Calculated properties

HSE06 predicts that U2SOTe2 [P-4m2] (1 + 1 superlattice) has a net magnetic moment of 0.67 μB per atom.
HSE06+D3(BJ) predicts that VSe2 [R3m] has a net magnetic moment of 0.35 μB per atom.
PBEsol predicts that CoNi3Se4 [P-43m] has a net magnetic moment of 0.17 μB per atom.
mBEEF predicts that MnSeS [P-3m1] (4 + 4 superlattice) has a net magnetic moment of 1.00 μB per atom.
SCAN+rVV10 predicts that CoAgCu$_{4}$ [Amm2] (1/1 superlattice) has a net magnetic moment of 0.29 μB per atom.
r2SCAN gives wolframite-type MnMoO4 [P2/c] a net magnetic moment of 0.83 μB per atom.
r2SCAN predicts that DyH$_{3}$ [P6$_{3}$/mmc] has a net magnetic moment of 1.22 μB per atom.
PBEsol gives MnPtNi$_{6}$ [P4/mmm] (1/1 superlattice) a net magnetic moment of 0.81 μB per atom.
rev-vdW-DF2 predicts that HfTiI$_{5}$Br [Cm] (1/1 superlattice) (remark: doubtful: the k-mesh, or the interpolation on it, may be too coarse) has a net magnetic moment of 0.10 μB per atom.
PBEsol gives tetragonal CrFePt6 [P4/mmm] ((1+1) SL) a net magnetic moment of 0.89 μB per atom.
r2SCAN gives VPt$_{2}$Ga [P6$_{3}$/mmc] a net magnetic moment of 0.32 μB per atom.
PBEsol+U gives Gd$_{2}$VAsO$_{8}$ [I$\bar{4}$m2] (1/1 superlattice) a net magnetic moment of 1.17 μB per atom.
LDA predicts that VAu2 [Immm] has a net magnetic moment of 0.48 μB per atom.
LDA gives TiPtCuAu [I$\bar{4}$m2] a net magnetic moment of 0.00 μB per atom.
HSE12 predicts that Fe$_{3}$Pt$_{4}$Ni [I4/mmm] (remark: doubtful: the cells may be in different spin or electronic states, so their differences needn't come from the stated change) has a net magnetic moment of 1.61 μB per atom.
SCAN gives Fe$_{2}$Co$_{4}$AlGa [P4/mmm] (1/1 superlattice) a net magnetic moment of 1.25 μB per atom.
LDA+U gives TmAl$_{3}$ [Pm$\bar{3}$m] a net magnetic moment of 0.33 μB per atom.
PBEsol predicts that Yb$_{2}$Eu$_{2}$Bi$_{2}$O [I4/mmm] (1/1 superlattice) (remark: 4f moments left out) has a net magnetic moment of 2.00 μB per atom.
r2SCAN predicts that CoNiSi2 [P21/m] (4 + 4 superlattice) has a net magnetic moment of 0.13 μB per atom.
r2SCAN predicts that Co$_{2}$Al$_{2}$SiGe [P4mm] (1/1 superlattice) (remark: doubtful) has a net magnetic moment of 0.17 μB per atom.
PBEsol gives LiSmTeSe [R3m] (1/1 superlattice) a net magnetic moment of 1.26 μB per atom.
PBEsol predicts that Fe$_{2}$GaGe [Fm$\bar{3}$m] has a net magnetic moment of 0.08 μB per atom.
PBEsol gives TiTaMoCo [Imm2] a net magnetic moment of 0.09 μB per atom.
r2SCAN gives FeCoSi [Pnma] (remark: doubtful: it relaxed to a cell whose proportions differ from the given one's by over 8%) a net magnetic moment of 1.00 μB per atom.
PBEsol gives TiWMoCo [Imm2] a net magnetic moment of 0.24 μB per atom.
HSE06 predicts that Pt$_{2}$NiGa [I4/mmm] has a net magnetic moment of 0.37 μB per atom.
LAK gives Mn$_{2}$CoGa [F$\bar{4}$3m] (remark: doubtful: the run may have ended in a false, metastable or unconverged electronic or spin state) a net magnetic moment of 2.06 μB per atom. In the lab, Mn2CoGa (F-43m) shows a saturation moment per atom of 0.5125 μB (polycrystal, 5 K, SQUID VSM magnetisation).
PBEsol predicts that Am2O2BrCl [P4mm] (1 + 1 superlattice) has a net magnetic moment of 2.00 μB per atom.
PBEsol gives Fe$_{6}$SiGe [Pm$\bar{3}$] (1/1 superlattice) a net magnetic moment of 1.60 μB per atom.
HSE12s predicts that an atomically thin sheet of Mn$_{2}$SSe$_{2}$ (bilayer, 180° twist, Se on top of S) has a net magnetic moment of 1.60 μB per atom.
r2SCAN gives MnCdSe2 [P-6m2] (4 + 4 superlattice) (remark: not the ground state) a net magnetic moment of 1.25 μB per atom.
r2SCAN gives FeCo2Pt2Pd3 [I4mm] (1 + 1 superlattice) a net magnetic moment of 1.06 μB per atom.